First-principles data

Task: estimate the GGA-PBEsol result for rutile GeO$_2$ (+1% axial strain in the [001] direction).
Answer: theoretical smallest direct gap 1.469 eV
In the lab, unstrained GeO2 (rutile, P42/mnm) shows a band gap of 4.68 eV (10 K, optical absorption).

Q: What does N12 give for B$_2$NbO$_6$Rb [R-3, rhombohedral]?
A: The static dielectric constant is 12.5.

Task: estimate the GAM result for Pt$_2$Ta [I4/mmm, tetragonal].
Answer: formation energy -0.57 eV/atom

Q: What does HSE give for Cs$_4$S$_4$SeTe [Cm, monoclinic]?
A: The theoretical band gap is 2.15 eV.

Q: What does r²SCAN give for HfN$_2$NbTi$_2$ [Pm, monoclinic]?
A: The density of states within about 0.2 eV of the Fermi level is 0.434 states/eV per atom, the Drude plasma energy (mean over directions) is 3.221 eV and the resistivity times mean free path, ρλ (mean over directions) is 17.24 10⁻¹⁶ Ω m².

Task: estimate the HISS result for AlIn$_2$N$_5$Y$_2$ [R-3m, rhombohedral] (+1.5% shear, axes [0001] and [11-20]).
Answer: theoretical band gap 3.03 eV

Task: estimate the DFT-LDA result for BaCa$_2$S$_3$ [Immm, orthorhombic] (remark: without LO-TO splitting).
Answer: highest zone-center phonon frequency 268 cm-1

Task: estimate the GGA-PBEsol result for As$_5$In$_6$Sb [Cm, monoclinic].
Answer: lowest optical phonon at the zone centre (negative if imaginary) 32.80 cm⁻¹

Task: estimate the GW (G0W0@HSE06) result for MgS$_3$TeZn$_3$ [P3m1, trigonal].
Answer: theoretical smallest direct gap 2.034 eV

Q: What does HSE give for GdScO3 [Pnma] (+2% uniaxial strain along [100])?
A: The lowest optical phonon at the zone centre (negative if imaginary) is 82.66 cm⁻¹.

Q: What does r2SCAN+D3(BJ) give for ZnInF6 [R-3] (+5.4% shear strain between [0001] and [1-100])?
A: The density of states within about 0.2 eV of the Fermi level is 0.934 states/eV per atom, the energy relative to the unstrained cell is 4.851 meV/atom and the shear stress is 2.188 GPa.

Task: estimate the r²SCAN result for wurtzite TeZn [P6$_3$mc, hexagonal] (under biaxial strain of +1.2% in the (0001) plane).
Answer: theoretical band gap 1.79 eV
In the lab, TeZn (P63mc) shows a band gap of 2.3 eV (nanostructure, micro-photoluminescence of single nanowires at room temperature).